Computed values

As measured, CuCNS (R3m) has a = 3.856, c = 16.453 Å (β, 3R, single crystal, X-ray diffraction). As measured, CuCNS (phase not stated) has a density of 2.846 g/cm³. rhombohedral beta-CuCNS was studied in DFT-r2SCAN, where its unit-cell edge length a equals 3.786 Å, its length of lattice vector c equals 16.38 Å, its density equals 2.980 g/cm^3 and its average nearest-neighbor distance equals 1.469 Å.

Within DFT-r2SCAN, hexagonal AuSrAs (P-6m2, no. 187) ((0001) biaxial strain, ε = +2.4%) is found to have a unit-cell edge length a of 4.588 Å, a length of lattice vector c of 12.70 Å, a density of 7.740 g/cm^3, an average nearest-neighbor distance of 2.888 Å, a min. Sr–1NN distance of 3.359 Å and a longest center-to-vertex distance in the Sr coordination polyhedron of 3.431 Å.

monoclinic ordered Nb₀.₃Ta₀.₇ (C2/m, no. 12) was studied in DFT-r2SCAN, where its unit-cell edge length a equals 14.03 Å, its b-axis lattice constant equals 4.666 Å, its length of lattice vector c equals 5.734 Å, its density equals 14.20 g/cm^3, its average nearest-neighbor distance equals 2.849 Å and its β angle of the conventional unit cell equals 105.7 °.

Within DFT-PBEsol, tetragonal Fe₂WCSn (P4/mmm, no. 123) ((001) biaxial strain, ε = -1%) is found to have a unit-cell edge length a of 3.889 Å, a length of lattice vector c of 4.117 Å, a density of 11.37 g/cm^3, an average nearest-neighbor distance of 2.128 Å, a min. C–1NN distance of 1.944 Å and a longest center-to-vertex distance in the C coordination polyhedron of 2.059 Å.

When unstrained MnTe2 (Pa-3) is measured, the density is 6.15 g/cm³ (from lattice constant). Within rev-vdW-DF2, orthorhombic MnTe₂ (Cmce, no. 64) ((001) biaxial strain, ε = -1.6%) is found to have a unit-cell edge length a of 3.721 Å, a b-axis lattice constant of 6.342 Å, a length of lattice vector c of 12.88 Å, a density of 6.779 g/cm^3, an average nearest-neighbor distance of 2.643 Å and a min. Mn–1NN distance of 2.643 Å.

Within DFT-r2SCAN, tetragonal Co₂Mo₂W (I4mm, no. 107) is found to have a unit-cell edge length a of 3.121 Å, a length of lattice vector c of 14.10 Å, a density of 11.94 g/cm^3 and an average nearest-neighbor distance of 2.574 Å.

Within r2SCAN+rVV10, triclinic C₁₄H₁₄NiO₁₆ (P-1, no. 2) is found to have a unit-cell edge length a of 5.093 Å, a b-axis lattice constant of 5.718 Å, a length of lattice vector c of 14.29 Å, a density of 2.036 g/cm^3 and an average nearest-neighbor distance of 1.156 Å.

trigonal Sn₃Cl₄Br₂ (P-3m1, no. 164) was studied in r2SCAN+rVV10, where its unit-cell edge length a equals 4.350 Å, its length of lattice vector c equals 16.73 Å, its density equals 3.984 g/cm^3 and its average nearest-neighbor distance equals 2.895 Å.

Within DFT-r2SCAN, Sc3InAlN5 (R3m) (at 4 GPa) is found to have a unit-cell edge length a of 3.144 Å, a length of lattice vector c of 38.13 Å, a density of 5.292 g/cm^3, an average nearest-neighbor distance of 2.197 Å, a min. Sc–1NN distance of 2.210 Å and a longest center-to-vertex distance in the Sc coordination polyhedron of 2.235 Å.

tetragonal Ga₃NAs₂ (I-4m2, no. 119) was studied in DFT-r2SCAN, where its unit-cell edge length a equals 3.755 Å, its length of lattice vector c equals 15.67 Å, its density equals 5.606 g/cm^3, its average nearest-neighbor distance equals 2.248 Å, its min. As–1NN distance equals 2.389 Å and its longest center-to-vertex distance in the As coordination polyhedron equals 2.395 Å.

Within DFT-r2SCAN, LaSc3O6 (Imm2) is found to have a unit-cell edge length a of 5.712 Å, a b-axis lattice constant of 8.014 Å, a length of lattice vector c of 5.499 Å, a density of 4.878 g/cm^3, an average nearest-neighbor distance of 2.095 Å and a min. O–1NN distance of 2.076 Å.

Within DFT-PBEsol, cubic CuNi₄Se₈ (F-43m, no. 216) is found to have a unit-cell edge length a of 9.876 Å, a density of 6.413 g/cm^3 and an average nearest-neighbor distance of 2.345 Å.

In4AlP4As (R3m) (+1% biaxial strain in the (11-20) plane) was studied in DFT-HSE06, where its unit-cell edge length a equals 4.161 Å, its length of lattice vector c equals 51.27 Å, its density equals 4.475 g/cm^3, its average nearest-neighbor distance equals 2.513 Å, its min. In–1NN distance equals 2.548 Å and its longest center-to-vertex distance in the In coordination polyhedron equals 2.647 Å.

Within DFT-HSE06, monoclinic CuLiRbAs (P2₁/m, no. 11) ((001) biaxial strain, ε = +3%) is found to have a unit-cell edge length a of 6.521 Å, a b-axis lattice constant of 5.127 Å, a length of lattice vector c of 6.439 Å, a density of 3.576 g/cm^3, an average nearest-neighbor distance of 2.665 Å and a min. Rb–1NN distance of 3.334 Å.

monoclinic PbMg₃SrN₄ (Cm, no. 8) (-3% axial strain in the [001] direction) was studied in DFT-r2SCAN, where its unit-cell edge length a equals 11.98 Å, its b-axis lattice constant equals 3.524 Å, its length of lattice vector c equals 8.345 Å, its density equals 5.439 g/cm^3, its average nearest-neighbor distance equals 2.138 Å and its min. N–1NN distance equals 2.005 Å.

monoclinic C₁₀H₆Tl₂F₄N₄ (C2/m, no. 12) (at 2 gigapascals) was studied in r2SCAN+D3(BJ), where its unit-cell edge length a equals 9.799 Å, its b-axis lattice constant equals 8.771 Å, its length of lattice vector c equals 6.654 Å, its density equals 3.874 g/cm^3, its average nearest-neighbor distance equals 1.375 Å and its min. N–1NN distance equals 1.327 Å.

Within DFT-r2SCAN, tetragonal AlNi₃Si₂ (P4/mmm, no. 123) (at 2.5 gigapascals) is found to have a unit-cell edge length a of 2.803 Å, a length of lattice vector c of 8.397 Å, a density of 6.525 g/cm^3 and an average nearest-neighbor distance of 2.391 Å.

TiCoAg (I4mm) (at 7.5 GPa) was studied in DFT-PBEsol, where its unit-cell edge length a equals 3.008 Å, its length of lattice vector c equals 8.937 Å, its density equals 8.815 g/cm^3, its average nearest-neighbor distance equals 2.489 Å and its average distance from the Ag site to its 10 nearest neighbors equals 2.730 Å.

Within DFT-r2SCAN, orthorhombic CoZrGe (Pnma, no. 62) ((001) biaxial strain, ε = +1%) is found to have a unit-cell edge length a of 6.608 Å, a b-axis lattice constant of 3.961 Å, a length of lattice vector c of 7.110 Å, a density of 7.950 g/cm^3, an average nearest-neighbor distance of 2.508 Å and a min. Zr–1NN distance of 2.728 Å.

tetragonal CuRh₈ (I4/mmm, no. 139) was studied in DFT-r2SCAN, where its unit-cell edge length a equals 8.037 Å, its length of lattice vector c equals 3.795 Å, its density equals 12.01 g/cm^3, its average nearest-neighbor distance equals 2.668 Å, its min. Cu–1NN distance equals 2.678 Å and its longest center-to-vertex distance in the Cu coordination polyhedron equals 2.690 Å.

tetragonal Pd₉CrTa₂ (P4/mmm, no. 123) was studied in DFT-r2SCAN, where its unit-cell edge length a equals 3.935 Å, its length of lattice vector c equals 11.79 Å, its density equals 12.47 g/cm^3 and its average nearest-neighbor distance equals 2.715 Å.

In the lab, Al2Ca3O6 (cubic, Pa-3) shows a density of 3.02 g/cm³. tetragonal Al₂Ca₃O₆ (I4/mmm, no. 139) was studied in DFT-HSE06, where its unit-cell edge length a equals 3.653 Å, its length of lattice vector c equals 18.91 Å, its density equals 3.555 g/cm^3 and its average nearest-neighbor distance equals 1.957 Å.

Within DFT-PBEsol, orthorhombic Co₂MnCrZr₂ (Cmcm, no. 63) ((100) biaxial strain, ε = +3%) (remark: doubtful) is found to have a unit-cell edge length a of 4.909 Å, a b-axis lattice constant of 8.738 Å, a length of lattice vector c of 8.018 Å, a density of 7.865 g/cm^3, an average nearest-neighbor distance of 2.573 Å and a min. Cr–1NN distance of 2.448 Å.

Experiment gives C46H54Si2 (P-1) a = 8.032, b = 8.431, c = 16.362 Å (single crystal, 123 K, single-crystal X-ray diffraction, on the paper's own axes). Within rVV10, C46H54Si2 (P-1) (at 2 GPa) is found to have a unit-cell edge length a of 7.638 Å, a b-axis lattice constant of 8.027 Å, a length of lattice vector c of 15.50 Å, a density of 1.316 g/cm^3, an average nearest-neighbor distance of 1.153 Å and a min. Si–1NN distance of 1.826 Å.

tetragonal InZn₂Sb₂ (I4/mmm, no. 139) ((110) biaxial strain, ε = +1.2%) was studied in DFT-r2SCAN, where its unit-cell edge length a equals 4.035 Å, its length of lattice vector c equals 15.70 Å, its density equals 6.355 g/cm^3, its average nearest-neighbor distance equals 2.883 Å, its min. Sb–1NN distance equals 2.727 Å and its longest center-to-vertex distance in the Sb coordination polyhedron equals 2.727 Å.

Experimentally, Hf2Si (I4/mcm) has a = 6.48, c = 5.21 Å (tetragonal) and a density of 11.49 g/cm³ (Al2Cu type). Within DFT-r2SCAN, tetragonal Hf₂Si (I4/mcm, no. 140) is found to have a unit-cell edge length a of 6.551 Å, a length of lattice vector c of 5.162 Å, a density of 11.54 g/cm^3 and an average nearest-neighbor distance of 2.720 Å.

orthorhombic ordered Hf₀.₇₅Ti₀.₂₅TaSi (Amm2, no. 38) ((001) biaxial strain, ε = +2%) was studied in DFT-r2SCAN, where its unit-cell edge length a equals 5.221 Å, its b-axis lattice constant equals 9.030 Å, its length of lattice vector c equals 8.783 Å, its density equals 11.38 g/cm^3, its average nearest-neighbor distance equals 2.639 Å and its min. Ta–1NN distance equals 2.657 Å.

monoclinic ordered HfSSe₀.₅Te₀.₅ (Cm, no. 8) (at 2 gigapascals) was studied in r2SCAN+D3(BJ), where its unit-cell edge length a equals 13.57 Å, its b-axis lattice constant equals 3.702 Å, its length of lattice vector c equals 6.385 Å, its density equals 7.236 g/cm^3, its average nearest-neighbor distance equals 2.592 Å and its min. Te–1NN distance equals 2.852 Å.

tetragonal Ir₃CrLa₂P₄ (P-4m2, no. 115) was studied in DFT-r2SCAN, where its unit-cell edge length a equals 4.215 Å, its length of lattice vector c equals 9.708 Å, its density equals 9.918 g/cm^3 and its average nearest-neighbor distance equals 2.564 Å.

tetragonal CuRu₄Nb₃ (I4/mmm, no. 139) was studied in DFT-PBEsol, where its unit-cell edge length a equals 4.393 Å, its length of lattice vector c equals 12.23 Å, its density equals 10.51 g/cm^3 and its average nearest-neighbor distance equals 2.627 Å.

Within HSE06+D3, tetragonal O (P4₂/mnm, no. 136) (at 1.5 gigapascals) (remark: doubtful: two programs disagree under rVV10) is found to have a unit-cell edge length a of 4.326 Å, an average nearest-neighbor distance of 1.208 Å, a min. O–1NN distance of 1.208 Å, a longest center-to-vertex distance in the O coordination polyhedron of 1.208 Å and a ΔV/V of -17.87 %.

rhombohedral ordered In₀.₆Al₀.₄P₀.₄Sb₀.₆ (R3m, no. 160) was studied in DFT-r2SCAN, where its unit-cell edge length a equals 4.346 Å, its length of lattice vector c equals 53.16 Å, its density equals 4.730 g/cm^3, its average nearest-neighbor distance equals 2.587 Å, its min. Al–1NN distance equals 2.362 Å and its longest center-to-vertex distance in the Al coordination polyhedron equals 2.666 Å.